DFT results

cubic RuZrBa2O6 in Fm-3m (biaxially strained by -3% in the (001) plane) was studied in DFT (PBE), where its density of states N(E) averaged over approximately E_F ± 0.2 eV equals 0.262 states/eV per atom, its DOS spin polarization near E_F equals -91.48 %, its largest atomic spin magnetic moment equals 1.381 Bohr magnetons and its average in-plane stress (tensile positive) equals -12.08 GPa.
Within DFT (LDA), B2 CuSc is found to have a density of states N(E) averaged over approximately E_F ± 0.2 eV of 0.659 states/eV per atom, a mean carrier speed at the Fermi energy of 4.946 10⁵ m/s, a G_VRH of 44.33 GPa, a Hill-averaged Young's modulus of 116.8 GPa, an elastic stiffness coefficient c11 of 150.6 GPa and an elastic stiffness coefficient c12 of 84.40 GPa.
Within DFT (PBEsol), orthorhombic Nb2TaC3 in Immm is found to have a density of states N(E) averaged over approximately E_F ± 0.2 eV of 0.322 states/eV per atom.
Within DFT (PBEsol), a 2D sheet of SnMoS2Se2 is found to have a density of states N(E) averaged over approximately E_F ± 0.2 eV of 0.352 states/eV per atom.
β-cobalt was studied in DFT (PBE), where its density of states N(E) averaged over approximately E_F ± 0.2 eV equals 1.121 states/eV per atom, its mean carrier speed at the Fermi energy equals 3.804 10⁵ m/s, its DOS spin polarization near E_F equals -73.38 % and its largest atomic spin magnetic moment equals 1.666 Bohr magnetons. As measured, Co (cubic close-packed (fcc), nanocrystalline, Fm-3m) has an ordered moment of 1.8 μB (film, 21.6 nm, for Co, 300 K, SQUID magnetometry).
Within DFT (LDA), NiCu4 in C2/m (+1% biaxial strain in the (100) plane, other dimensions held) is found to have a density of states N(E) averaged over approximately E_F ± 0.2 eV of 0.437 states/eV per atom, an energy relative to the unstrained structure of 2.727 meV/atom and an average in-plane stress (tensile positive) of 4.274 GPa.
Within DFT (PBEsol), trigonal GeSnC in P3m1 is found to have a density of states N(E) averaged over approximately E_F ± 0.2 eV of 0.378 states/eV per atom.
Within vdW-DF-cx, hexagonal TiHfN2 in P-6m2 is found to have a density of states N(E) averaged over approximately E_F ± 0.2 eV of 0.276 states/eV per atom and a mean carrier speed at the Fermi energy of 4.966 10⁵ m/s.
trigonal CSi7 in P3m1 (P = 1.5 GPa) was studied in SCAN, where its density of states N(E) averaged over approximately E_F ± 0.2 eV equals 0.082 states/eV per atom.
Within PW91, D022 NbAl3 in I4/mmm (+2.4% uniaxial strain along [001]) is found to have a density of states N(E) averaged over approximately E_F ± 0.2 eV of 0.144 states/eV per atom, an energy relative to the unstrained structure of 7.083 meV/atom and a uniaxial stress (+ tensile, − compressive) of 5.792 GPa.
cubic AlMn2Nb in Fm-3m ((001)-plane biaxial strain: +1%, cell clamped out of plane) was studied in DFT (PBEsol), where its density of states N(E) averaged over approximately E_F ± 0.2 eV equals 0.789 states/eV per atom, its mean carrier speed at the Fermi energy equals 2.218 10⁵ m/s, its DOS spin polarization near E_F equals -96.22 % and its largest atomic spin magnetic moment equals 1.156 Bohr magnetons.
CaCu5-type Co5La (biaxially strained by +1.6% in the (11-20) plane) was studied in DFT (PBEsol), where its density of states N(E) averaged over approximately E_F ± 0.2 eV equals 1.550 states/eV per atom, its DOS spin polarization near E_F equals -79.44 %, its largest atomic spin magnetic moment equals 1.470 Bohr magnetons, its energy relative to the unstrained structure equals 2.929 meV/atom and its average in-plane stress (tensile positive) equals 2.426 GPa. In experiments on unstrained Co5La (P6/mmm), the ordered moment is 1.6 μB (for Co, 293 K, time-of-flight neutron powder diffraction).
Within GFN1-xTB (tight binding), rhombohedral Si2CGe in R3m (biaxially strained by -0.8% in the (0001) plane) is found to have a density of states N(E) averaged over approximately E_F ± 0.2 eV of 0.138 states/eV per atom, an energy relative to the unstrained structure of 1.377 meV/atom and an average in-plane stress (tensile positive) of -1.605 GPa.
Within DFT (PBEsol), trigonal InBPAs in P3m1 (biaxially strained by -1.6% in the (10-10) plane) is found to have a density of states N(E) averaged over approximately E_F ± 0.2 eV of 0.078 states/eV per atom, an energy relative to the unstrained structure of 6.061 meV/atom and an average in-plane stress (tensile positive) of -3.246 GPa.
Within DFT (PBEsol), VNiF in R3m (-2.25% biaxial strain in the (0001) plane, other dimensions held) is found to have a density of states N(E) averaged over approximately E_F ± 0.2 eV of 0.840 states/eV per atom, a mean carrier speed at the Fermi energy of 2.983 10⁵ m/s, an energy relative to the unstrained structure of 12.38 meV/atom and an average in-plane stress (tensile positive) of -9.532 GPa.
Within WC, Ta2NbN3 in P-6 (remark: doubtful) is found to have a density of states N(E) averaged over approximately E_F ± 0.2 eV of 0.110 states/eV per atom.
hexagonal hafnium nitride in P6_3/mmc was studied in r2SCAN+rVV10, where its density of states N(E) averaged over approximately E_F ± 0.2 eV equals 0.244 states/eV per atom and its mean carrier speed at the Fermi energy equals 5.192 10⁵ m/s.
Within DFT (r2SCAN), orthorhombic MoIrO5 in Amm2 ((001)-plane biaxial strain: +2.4%, cell clamped out of plane) is found to have a density of states N(E) averaged over approximately E_F ± 0.2 eV of 0.277 states/eV per atom, an energy relative to the unstrained structure of 25.70 meV/atom and an average in-plane stress (tensile positive) of 12.71 GPa.
Within DFT (LDA), rhombohedral SnPbAs2 in R3m is found to have a density of states N(E) averaged over approximately E_F ± 0.2 eV of 0.488 states/eV per atom.
Within SCAN, tetragonal CrMgO2 in P4/mmm (remark: not the ground state) is found to have a density of states N(E) averaged over approximately E_F ± 0.2 eV of 0.226 states/eV per atom, a mean carrier speed at the Fermi energy of 4.019 10⁵ m/s, a DOS spin polarization near E_F of 59.58 % and a largest atomic spin magnetic moment of 2.811 Bohr magnetons.
mitrofanovite Pt3Te4 was studied in LDA (VWN), where its density of states N(E) averaged over approximately E_F ± 0.2 eV equals 0.335 states/eV per atom.
Within DFT (PBEsol), rock-salt LaSb in Fm-3m (-2% biaxial strain in the (001) plane) is found to have a density of states N(E) averaged over approximately E_F ± 0.2 eV of 0.162 states/eV per atom, a mean carrier speed at the Fermi energy of 5.146 10⁵ m/s, an energy relative to the unstrained structure of 14.71 meV/atom and an average in-plane stress (tensile positive) of -3.544 GPa.
tetragonal CuAgZr2Si4 in P-4m2 was studied in DFT (PBEsol), where its density of states N(E) averaged over approximately E_F ± 0.2 eV equals 0.396 states/eV per atom.
orthorhombic Zr3ScSi4 in Imm2 (biaxially strained by +2% in the (001) plane) was studied in DFT (PBE), where its density of states N(E) averaged over approximately E_F ± 0.2 eV equals 0.493 states/eV per atom, its energy relative to the unstrained structure equals 11.86 meV/atom and its average in-plane stress (tensile positive) equals 5.306 GPa.